Calculated properties

crystal & symmetry & system & method & result & observed \\
\hline
α-Ga4GeO8 & C2/m & +1% biaxial strain in the (010) plane & MACE-MPA-0 (machine-learned potential) & volume 11.5 Å³ per atom & unstrained Ga4GeO8 (C2/m): volume = 10.84 Å³/atom (diffraction) \\
CaLiNiP2 & I-4m2 & - & GGA-PBEsol & density of states within about 0.2 eV of the Fermi level 0.256 states/eV per atom & - \\
ZrTa3C4 & Pmm2 & - & PET-OMat-S (machine-learned potential) & lowest optical phonon at the zone centre (negative if imaginary) 51.52 cm⁻¹ & - \\
TiWCo6 & P-6m2 & - & GGA-PBE & formation energy -0.18 eV per atom & - \\
TaSiC2 & P3m1 & -3.6% uniaxial strain along [0001], other dimensions held & GGA-PBE & density of states within about 0.2 eV of the Fermi level 0.229 states/eV per atom & - \\
Ta2SiGe & Pmm2 & +1% uniaxial strain along [010] & GGA-PBEsol & lattice constant a 3.159 Å; lattice constant b 4.088 Å; lattice constant c 4.985 Å; density 11.93 g/cm³; mean distance to the nearest neighbour 2.679 Å; shortest distance from Ta to its first shell of neighbours 2.669 Å & - \\
LiInO2 & I41/amd & - & HSE06@PBE & theoretical smallest direct gap 3.780 eV & - \\
SrCoAl4 & Cmcm & - & GGA-PBE & largest spin moment on one atom 0.000 μB & - \\
Zr2TiGeO8 & Cm & at 10 GPa & GGA-PBEsol & theoretical band gap 3.38 eV & - \\
K2Na6Mn5O10 & Cm & - & PBE+U & net magnetic moment 0.74 μB per atom & - \\
27R-SiC & R3m & +3.6% uniaxial strain along [1-100] & GGA-PBEsol & energy relative to the unstrained cell 18.55 meV/atom; uniaxial stress, positive in tension 16.05 GPa & - \\
GdNi9Zn2 & R-3m & - & PBE+U & largest spin moment on one atom 6.920 μB & - \\